First-principles data

At the r²SCAN+rVV10 level, In₂YbSe₄ (space group #66) shows a net magnetic moment of 0.00 μB per atom.
At the r2SCAN level, LuZn2 (space group Imma) shows a density of 9.15 g/cm³, an energy above competing phases of -44 meV/atom, a cohesive energy of 2.84 eV/atom and a states at Fermi level of 0.44 per eV per atom.
At the HSE06 level, Ga₂K₂As₂O₇ (space group #44) shows a calculated least direct gap of 4.90 eV.
At the a learned potential, which relaxed it where DFT didn't level, Li2BeSi (space group P63/mmc) shows a volume, as a learned potential alone relaxes it of 13.78 Å³ per atom, a formation energy, as a learned potential alone relaxes it of -0.220 eV per atom and an energy above rivals, as a learned potential alone relaxes it of -25 meV per atom.
According to r2SCAN, CuGaSi2As4 (space group I-4) has an electron mass in the lightest direction of 0.17 mₑ, an electron mass in the heaviest direction of 0.18 mₑ, a density-of-states mass of the electrons of 0.27 mₑ, an electrons' distance to the next band at their edge of 0.81 eV, an electrons' least distance to the next band, among the states near their edge of 0.77 eV and a distance from the electrons' edge to the other spin's of 0.00 eV.
According to HSE06, Lu₂Te₃ (lutetium(III) telluride) (space group #70) has a calculated least direct gap of 1.10 eV and a calculated band gap with spin-orbit coupling of 0.74 eV.
At the HSE06 level, Rb2SbCl5 (space group I4mm) shows a calculated least direct gap of 4.43 eV and a calculated band gap with spin-orbit coupling of 4.05 eV.
At the HSE06 level, hexagonal GST124 (space group #166) shows a calculated least direct gap of 0.59 eV.
At the r2SCAN level, ordered BiSI₀.₅Br₀.₅ (space group #13) shows a mean electron effective mass of 0.21 electron masses.
At the BSE on r²SCAN level, LiBH₄ (lithium borohydride) (space group #198) shows a linear dichroism of the Li K edge of 0.000 Mb and a depth of the Li K edge's first peak under the conduction band by the Bethe-Salpeter equation of 1.9 eV.
According to r2SCAN, K₆Si₂O₇ (space group #14) has a volume of 16.9 Å³ per atom. When it is measured, the volume is 17.05 Å³/atom (diffraction).
According to r2SCAN, Mo₂Ti (space group #164) has a formation energy of -0.12 eV per atom.